[HSE] A15 Nb3Pt, Ru_Nb center, 1 in 24: average DOS within approximately ±0.4 eV of the Fermi level = 0.791 states/eV per atom
[r2SCAN+rVV10+SOC] Ti3Mn8Ga intermetallic in P3m1, Zr_Ti center (next to 12 Mn and 4 Ti), 1 in 9: average DOS within approximately ±0.4 eV of the Fermi level = 1.039 states/eV per atom
[HSE] YbAl2Ge2 (ytterbium aluminum germanide), thin film exposing the (0001) face, about 14 Å thick, with Ga for the outermost Al: calculated band gap E_g = 0.0 eV
[r²SCAN] CdSnPAs in P1, Se_P center, 1 in 10: lattice constant a = 6.050 Å, cell parameter along the b axis = 6.064 Å, c lattice constant = 7.313 Å, mean dopant–neighbour distance over the 4 closest atoms = 2.736 Å, per-atom volume change ΔV/V_0 = 1.483 %
[HSE] ZrCuGa intermetallic in F-43m, neutral Zr_Ga center, 48-atom cell, from the pure elements (remark: doubtful: it includes the strain energy of another functional's geometry): E_form = 4.4 eV
[r²SCAN] SrMg2InGe in I4mm: lattice constant a = 4.570 Å, c lattice constant = 12.21 Å
[MS-B86bl] Pd2CoCuIn8 in I4/mmm: calculated band gap E_g = 0.0 eV
[MACE-MPA-0 (machine-learned potential)] (100)-oriented MgAg2GeO4 surface in I-4, 10.0 Å film: surface energy γ = 0.8 J m⁻²
[LDA] Sc4BBr3Cl2 in P-1, S substituting for Br (site 1 of 2), 1 in 9 (remark: doubtful: it includes the strain energy of another functional's geometry): substitutional energy = 0.1 eV
[LDA] α-iron: calculated band gap E_g = 0.0 eV [experiment: band gap = 0 eV (a metal, no gap)]
[GGA-PBEsol] Mg2Ir2Al intermetallic in Immm, (010) surface, 11.1 Å film: surface energy γ = 2.3 J m⁻²
[r²SCAN] NbVSb4 (niobium vanadium antimonide) in Cm, (010) surface, 3.6 Å film: mean nearest-neighbor separation = 2.666 Å, extent of the slab's atomic coordinates along the surface normal = 3.184 Å, shortest interatomic contact = 2.620 Å
[r2SCAN+rVV10+SOC] LaCu7O12 (lanthanum copper oxide) in Im-3, Zn_Cu center (6-fold site), 1 in 14: average DOS within approximately ±0.4 eV of the Fermi level = 0.353 states/eV per atom
[r²SCAN] Ca3La4 intermetallic in I4/mmm, (101) surface, 7.4 Å film: calculated band gap E_g = 0.0 eV
[r2SCAN+D3(BJ)] Sc2Se3 (scandium(III) selenide) in P-3m1, 2D form, 1 layer: ΔE_f = -1.9 eV atom⁻¹
[GGA-PBEsol] Ti10ZnSb5 (titanium zinc antimonide) in C2, neutral Ti_Sb center (next to 10 Ti), 32-atom cell, from the pure elements: E_form = 2.0 eV
[HSE] SrPtAgGa2 intermetallic in P4/nmm, (100) surface, 6.6 Å film: work function Φ = 3.6 eV
[TASK] MoFe4 intermetallic in I4/mmm, (001) surface, 14.5 Å film (remark: doubtful): calculated band gap E_g = 0.0 eV
[PET-OMAD-S (machine-learned potential)] NbVC in C2/m (remark: doubtful: the cell is unstable against strain in DFT): Voigt–Reuss–Hill shear modulus = 90.54 GPa, isotropic Young's modulus in the Voigt–Reuss–Hill (VRH) scheme = 236.4 GPa, Voigt-Reuss-Hill Poisson ratio ν_VRH = 0.306, aggregate compressional wave velocity V_P = 6.796 km s⁻¹, aggregate shear-wave velocity V_S = 3.596 km s⁻¹, θ_D from the mean sound velocity = 518.1 K
[PBEsol+SOC] CaCoF5 in C2/c, Bi substituting for Ca, 1 in 4 (remark: not the ground state): net spin magnetization integrated over the cell = 14.98 μB, largest on-site spin moment = 3.016 μB, largest absolute orbital contribution to an atom's magnetic moment = 0.216 μB
[TPSS] TiRhP in F-43m: V/N = 16 Å³/atom
[r2SCAN+rVV10] InGaP2 (indium gallium phosphide) in Cm: ΔE_f = -0.4 eV atom⁻¹
[LDA] tetradymite-type Sb2SeTe2 in R-3m, Bi_Sb center, 1 in 14 (remark: doubtful: it includes the strain energy of another functional's geometry): substitutional energy = -0.3 eV
[GGA-PBEsol] Sc3Pd2Zn3 intermetallic in P-62m: bulk elastic modulus = 95 GPa
[r2SCAN+rVV10] Ca2MgNi4Sb3 in P-4m2, neutral Ni-on-Sb antisite (4-fold site), 30-atom cell: average DOS within approximately ±0.4 eV of the Fermi level = 0.648 states/eV per atom
[vdW-DF3-opt1] LaNiAgSi2 (lanthanum nickel silver silicide) in P4/nmm, (100) surface, 6.3 Å film (remark: doubtful): average DOS within approximately ±0.2 eV of the Fermi level = 0.754 states/eV per atom
[r2SCAN+SOC] ScPdIn5 intermetallic in P4/mmm: average DOS within approximately ±0.4 eV of the Fermi level = 0.375 states/eV per atom
[GGA-PBEsol] paraelectric SnPS3, Te_P center, 1 in 8: net spin magnetization integrated over the cell = 1 μB, largest on-site spin moment = 0.249 μB
[r²SCAN] In7PAs4Sb2 in P1, neutral As interstitial, 28-atom cell, from the pure elements (remark: doubtful): E_form = 2.9 eV
[HSE] V2AlN (vanadium aluminum nitride) in P6_3/mmc, (11-20) surface, 5.7 Å film (remark: doubtful: it includes the strain energy of another functional's geometry): surface energy γ = 2.4 J m⁻²
[GGA-PBEsol] CoCu3In6 intermetallic in P3m1: ΔE_f = 0.0 eV atom⁻¹
[r2SCAN+rVV10] Na3MoCl6 (sodium hexachloromolybdate(III)) in P-31c, neutral V_Cl center, 40-atom cell: net spin magnetization integrated over the cell = 13 μB, largest on-site spin moment = 2.792 μB